Calculated properties

Q: What does RPBE give for monoclinic Cu$_{2}$SnS$_{3}$?
A: The V/N is 21 Å3/atom.
When it is measured, the volume is 20.11 Å³/atom (diffraction).